Calculated properties

Within HSE06 with spin-orbit coupling, orthorhombic CuAsS2 [Pnma] is found to have a theoretical band-gap energy of 1.15 eV.

PtTiO4 [I41md] (temperature: 300) was studied in r²SCAN+U, where its phonon thermal conductivity κph in the direction where it is highest, from the Boltzmann equation with r2SCAN+U at room temperature equals 21.10 W/(m·K), its directionally averaged isotopically pure lattice thermal conductivity κ_lat at room temperature from the Boltzmann transport equation with r²SCAN+U equals 18.30 W/(m·K), its 4-phonon to total scattering rate ratio τ_4ph⁻¹/τ_tot⁻¹ for heat-carrying modes (phonon BTE, r2SCAN+U, 300 K) equals 4.7 %, its phonon mean free path at 50% cumulative lattice thermal conductivity at room temperature (BTE, r2SCAN+U) equals 72.4 nm, its r2SCAN+U phonon thermal conductivity in the a direction at room temperature from Boltzmann transport theory equals 16.77 W/(m·K) and its lattice contribution to the thermal conductivity along b at room temperature (Peierls–Boltzmann equation, r2SCAN with a Hubbard U correction) equals 16.77 W/(m·K).

Within r2SCAN, trigonal Ge7Te8 [P-3m1] is found to have a bulk modulus B of 22 GPa.

tetragonal ScAu4 [I4/m] was studied in r2SCAN, where its formation energy per atom equals -0.58 eV per atom. Measurements on it find a formation enthalpy of -286.5 kJ/mol, or -0.5939 eV/atom (high-temperature direct synthesis calorimetry).